{"compound": "InB2P3", "space_group": "P63/m, no. 176", "method": "rVV10", "volume [Å³ per atom]": 20}
{"compound": "Zr3Ir2Cu", "space_group": "Cmmm", "system": "-1.5% uniaxial strain along [001]", "method": "DFT (r2SCAN)", "volume [Å³ per atom]": 18}
{"compound": "monoclinic CaGe2O5", "system": "under an applied pressure of 8 GPa", "experiment": "CaGe2O5 (P1) at ambient pressure: volume = 11.28 Å³/atom (diffraction)", "method": "DFT (PBEsol)", "volume [Å³ per atom]": 11}
{"compound": "Ni4Al", "space_group": "I4/m, no. 87", "method": "EAM (force field)", "volume [Å³ per atom]": 12}
{"compound": "niobia (Nb2O5)", "space_group": "Pmma, no. 51", "experiment": "Nb2O5 (C2/c): volume = 11.91 Å³/atom (diffraction)", "method": "DFT (r2SCAN)", "volume [Å³ per atom]": 12}
{"compound": "MoAg", "space_group": "R-3m, no. 166", "method": "DFT (r2SCAN)", "volume [Å³ per atom]": 16}
{"compound": "rutile VO2", "space_group": "P42/mnm", "system": "+3% uniaxial strain along [110]", "experiment": "unstrained VO2 (P42/mnm): volume = 9.77 Å³/atom (diffraction)", "method": "MACE-MPA-0 (machine-learned potential)", "volume [Å³ per atom]": 11}
{"compound": "Sc4SiGeTe2", "space_group": "P2/m, no. 10", "method": "DFT (r2SCAN)", "volume [Å³ per atom]": 23}
{"compound": "Au7In2Ga2", "space_group": "C2/m, no. 12", "system": "under an applied pressure of 5 GPa", "method": "DFT (PBEsol)", "volume [Å³ per atom]": 19}
{"compound": "Nb4Au", "space_group": "Fmmm, no. 69", "system": "-1.2% [001] uniaxial strain", "method": "DFT (PBEsol)", "volume [Å³ per atom]": 17}
{"compound": "GaBr2I", "space_group": "C2/m, no. 12", "method": "r2SCAN+D3(BJ)", "volume [Å³ per atom]": 38}
{"compound": "YSc2Pd3", "space_group": "P4/mmm, no. 123", "system": "biaxially strained by -0.8% in the (001) plane", "method": "DFT (r2SCAN)", "volume [Å³ per atom]": 19}
{"compound": "HfZr3Ni2Ge2Si2", "space_group": "Cm, no. 8", "method": "MACE-MPA-0 (machine-learned potential)", "volume [Å³ per atom]": 16}
{"compound": "MgCd4S3Se2", "space_group": "R3m, no. 160", "method": "DFT (r2SCAN)", "volume [Å³ per atom]": 26}
{"compound": "Au3Mg4", "space_group": "I4/mmm", "system": "+2.4% biaxial strain in the (110) plane", "method": "DFT (PBEsol)", "volume [Å³ per atom]": 19}
{"compound": "BiAs3Se6", "space_group": "P21/m, no. 11", "system": "biaxially strained by -1.5% in the (001) plane", "method": "PET-MAD-S 1.6 (machine-learned potential)", "volume [Å³ per atom]": 27}